First-principles data

## GeSe, sheet, εxx = +2.25%, other strain components zero, x ∥ shortest lattice vector
PBE results
lowest zone-center optical phonon frequency (negative if imaginary): 71.96 cm⁻¹

## Rb₄TiPtCl₁₂ [P3̄m1]
HSE06 results
calculated band gap Eg: 3.26 eV

## TaMo₂N₃ [P3̄m1], +0.75% isotropic strain within the (101̄0) plane
PBE results
calculated band gap Eg: 0.00 eV

## hexagonal ZnS
HSE06 results
calculated direct band gap: 3.304 eV
measured: band gap = 3.91 eV (2H, 2 K, gap at Gamma)

## Pb₂AlNbO₆ [Amm2]
MACE-MPA-0 (machine-learned potential) results
remark: without LO-TO splitting
ω_max(Γ): 649 cm⁻¹

## La₄ZrSi₂O₁₂ [R3̄], -2.4% isotropic strain within the (0001) plane
SevenNet-l3i5+D3(BJ) (machine-learned potential) results
E_strain: 13.07 meV atom⁻¹
mean in-plane stress σ∥ (positive = tensile): -7.450 GPa

## stishovite (SiO₂)
r2SCAN results
density: 4.269 g/cc
avg. NN distance rNN: 1.760 Å
lattice constant a: 4.185 Å
unit-cell edge length c: 2.669 Å
average distance from the Si site to its 6 nearest neighbors: 1.777 Å
measured: density = 4.28 g/cm³ (stishovite, ambient conditions), a = 4.181, c = 2.667 Å (300 K, diffraction)

## CsNbWO6 [Imma], +4.5% biaxial strain in the (100) plane
PBEsol results
lattice constant a: 7.189 Å
b-axis length: 7.708 Å
unit-cell edge length c: 10.88 Å
density: 5.568 g/cc
avg. NN distance rNN: 2.108 Å
min. Cs–1NN distance: 3.375 Å